First-principles data

DFT-PBEsol run on NaCl-type CaTe (110) surface, 4.5 Å thick layer finished: specific surface energy = 0.6 J/m2
RPBE run on beta-Sn (I41/amd), (110) surface, 8.2 Å film finished: WF = 4.3 eV [observed: Sn (I41/amd): work function 4.42 eV]
DFT (LDA) run on Ag2Cu, (0001) film, about 13 Å thick ({111} on the underlying cubic axes), with Mg for the outermost Ag (remark: doubtful: the k-mesh, or the interpolation on it, may be too coarse) finished: WF = 4.2 eV
DFT-PBE run on Sn2SiGe3 (P3m1), In substituting for Sn (next to 3 Ge and 1 Sn), 1 in 12 finished: unit-cell edge length a = 4.206 angstrom, cell length c = 21.23 angstrom, average nearest-neighbor distance at the 4-coordinate dopant site = 2.657 angstrom, ΔV/V (per-atom volumes) = -0.328 %
DFT-PBEsol run on GeSi2N4 (Pm, no. 6) finished: unit-cell edge length a = 7.739 angstrom, length of lattice vector b = 2.966 angstrom, cell length c = 7.768 angstrom
PET-OMat-S (machine-learned potential) run on HfTi2 (010) surface (C2/m, no. 12), 9.2 Å thick layer finished: specific surface energy = 1.7 J/m2
DFT-r2SCAN run on Zn2TiO4 (P4322), Bi substituting for Ti, 1 in 4 finished: substitution energy = 8.0 eV
DFT (LDA) run on GeSb2Te4, neutral Ge vacancy in a sheet, 28-atom cell (remark: doubtful) finished: WF = 5.5 eV